Calculated properties

Formula  Space group  System  Theory  Result  experimental value
Ga1 Hf1 Sb2 Zr5  Amm2, orthorhombic  -3% biaxial strain parallel to (001), zero out-of-plane strain  DFT-PBEsol  DOS within ~0.2 eV of EF 0.318 states/eV per atom; E_strained − E_unstrained 36.03 meV per atom; ⟨σ∥⟩ (tension positive) -9.722 GPa  -
As1 Cl3 Mg3  Pm, monoclinic  -  DFT (LDA)  conduction-band effective mass 0.28 m₀  -
Ba2 Ge3 H3 In3 Sr1  R3, rhombohedral  -  MACE-MPA-0 (machine-learned potential)  E_form -0.44 eV/atom  -
F2 O6 P2 Si1  P-3, trigonal  -  r2SCAN+D3(BJ)  E_form -2.70 eV/atom  -
RbNaZnSe2  C2/c  -  DFT-PBEsol  computed minimum direct band gap 1.814 eV  -
Cu4 Ge2 Hg1 S2 Se6 Zn1  Cm, monoclinic  +3% equibiaxial strain in (001)  DFT-PBEsol  E_strained − E_unstrained 13.29 meV per atom; ⟨σ∥⟩ (tension positive) 3.326 GPa  -
Ni4 Ta1  R-3m, rhombohedral  -  BEEF-vdW  magnetic moment 0.33 Bohr magnetons per atom  -
Ga1 Mo1 Rh6  P4/mmm, tetragonal  [100] axis strained uniaxially by +2.4%  r2SCAN+SOC  DOS within ~0.2 eV of EF 0.633 states/eV per atom  -
RhCo6Pt  P4/mmm  -3% biaxial strain in the (100) plane  DFT-PBEsol  lattice constant c 6.968 Å; ρ 11.93 g cm⁻³; avg. NN distance rNN 2.460 Å; min. Rh–1NN distance 2.449 Å; distance from rhodium to the furthest atom in its first coordination sphere 2.554 Å; strain component in the direction normal to (100) 3.497 %  -
half-Heusler ErNiSb  F-43m  -  HSEsol  V/N 20.0 Å³/atom  volume 20.55 Å³/atom (diffraction)
Nb5Pt3  P-4m2  -  PET-MAD-S 1.6 (machine-learned potential)  second-order elastic constant C44 32.11 GPa; Poisson's ratio (Hill) 0.363; speed of sound (longitudinal, polycrystalline) 4.404 km/s; polycrystalline transverse sound velocity 2.041 km/s; elastic Debye temperature θD 266.8 K  -
γ-TiAl  P4/mmm  +2.25% uniaxial strain along [110]  DFT (LDA)  V/N 15.4 Å³/atom  -